{"formula": "Hf3C2S", "sg": "P63/mmc, no. 194", "xc": "r²SCAN", "cell volume per atom [A^3/atom]": 14.1}
{"formula": "strontium indium sulfide (SrIn2S4)", "sg": "Fddd, no. 70", "observed": "volume 25.66 Å³/atom (diffraction)", "xc": "r2SCAN+rVV10", "cell volume per atom [A^3/atom]": 25.7}
{"formula": "Cu3AsS4", "sg": "I-42m, no. 121", "observed": "Cu3AsS4 (Pmn21): volume 18.27 Å³/atom (diffraction)", "xc": "r²SCAN", "cell volume per atom [A^3/atom]": 18.1}
{"formula": "YRh3", "sg": "R-3m", "xc": "r²SCAN", "cell volume per atom [A^3/atom]": 17.1}
{"formula": "Ga7AgGd8O24", "sg": "P21/m, no. 11", "xc": "r²SCAN", "cell volume per atom [A^3/atom]": 11.5}
{"formula": "Al3Ce2LaCaSiO12", "sg": "C2/c, no. 15", "xc": "r2SCAN+U", "cell volume per atom [A^3/atom]": 10.4}
{"formula": "Co3Sr4O10", "sg": "P21/c, no. 14", "xc": "r²SCAN", "cell volume per atom [A^3/atom]": 12.2}
{"formula": "InMgPTe", "sg": "Pmn21, no. 31", "xc": "r2SCAN+rVV10", "cell volume per atom [A^3/atom]": 28.9}
{"formula": "magnesium telluride (MgTe)", "sg": "R-3, no. 148", "observed": "MgTe (P63mc): volume 33.00 Å³/atom (diffraction)", "xc": "r2SCAN+rVV10", "cell volume per atom [A^3/atom]": 37.6}
{"formula": "barium platinate (BaPtO3)", "sg": "C2/m, no. 12", "xc": "r²SCAN", "cell volume per atom [A^3/atom]": 15.4}
{"formula": "Pt3SbP5", "sg": "P3, no. 143", "xc": "HSE06", "cell volume per atom [A^3/atom]": 16.5}
{"formula": "ScHf4TaO12", "sg": "Cmm2", "xc": "HSE06", "cell volume per atom [A^3/atom]": 12.3}
{"formula": "MnBeSr2O5", "sg": "Imma, no. 74", "xc": "r²SCAN", "cell volume per atom [A^3/atom]": 11.3}
{"formula": "Al3ScC3", "sg": "P63/mmc, no. 194", "observed": "volume 11.68 Å³/atom (diffraction)", "xc": "r²SCAN", "cell volume per atom [A^3/atom]": 11.6}
{"formula": "CaSrBa2Li2Si2N6", "sg": "C2/c, no. 15", "xc": "r²SCAN", "cell volume per atom [A^3/atom]": 14.7}
{"formula": "Nb2S3", "sg": "P6322, no. 182", "xc": "r²SCAN", "cell volume per atom [A^3/atom]": 18.6}
{"formula": "Nb3HfS2", "sg": "Pmma, no. 51", "xc": "r2SCAN+rVV10", "cell volume per atom [A^3/atom]": 17.7}
{"formula": "Ti2Au2AgNaO6", "sg": "C2, no. 5", "xc": "r²SCAN", "cell volume per atom [A^3/atom]": 12.9}
{"formula": "Fe3NiZn2O8", "sg": "C2/m, no. 12", "xc": "r2SCANh", "cell volume per atom [A^3/atom]": 10.4}
{"formula": "rock-salt calcium selenide", "xc": "r²SCAN", "cell volume per atom [A^3/atom]": 26.1}
{"formula": "InAuTh", "sg": "F-43m, no. 216", "xc": "r2SCANh", "cell volume per atom [A^3/atom]": 27.2}
{"formula": "Zr8Pb5C6", "sg": "P2/m", "xc": "r²SCAN", "cell volume per atom [A^3/atom]": 19.2}
{"formula": "PdSiSe", "sg": "Pca21, no. 29", "xc": "r2SCANh", "cell volume per atom [A^3/atom]": 17.7}
{"formula": "bismuth indate (BiInO3)", "sg": "I4/m, no. 87", "observed": "BiInO3 (Pna21): volume 13.99 Å³/atom (diffraction)", "xc": "r²SCAN", "cell volume per atom [A^3/atom]": 17.3}
{"formula": "MgNa2O2", "sg": "Ibam, no. 72", "xc": "r²SCAN", "cell volume per atom [A^3/atom]": 13.3}
{"formula": "ZnGeS2", "sg": "P-3m1", "xc": "r2SCAN+rVV10", "cell volume per atom [A^3/atom]": 20.7}
{"formula": "TlSbO3", "sg": "P-31c, no. 163", "observed": "TlSbO3 (P6322): volume 17.40 Å³/atom (diffraction)", "xc": "r2SCAN+rVV10", "cell volume per atom [A^3/atom]": 17.2}
{"formula": "NiAs-type niobium monosulfide", "sg": "P63/mmc, no. 194", "observed": "volume 15.42 Å³/atom (diffraction)", "xc": "r²SCAN", "cell volume per atom [A^3/atom]": 15.6}
{"formula": "Sn12Al23AgTe12", "sg": "P1, no. 1", "xc": "HSEsol", "cell volume per atom [A^3/atom]": 29.5}
{"formula": "SnAg2Te3", "sg": "Imm2, no. 44", "xc": "r2SCAN+rVV10", "cell volume per atom [A^3/atom]": 32.9}
{"formula": "molybdenum iron boride (Mo2FeB2)", "sg": "P4/mbm, no. 127", "observed": "volume 10.60 Å³/atom (diffraction)", "xc": "LDA", "cell volume per atom [A^3/atom]": 10.0}
{"formula": "Pb5Bi4Te5", "sg": "Imm2", "case": "no spin", "xc": "r2SCAN+rVV10", "cell volume per atom [A^3/atom]": 34.5}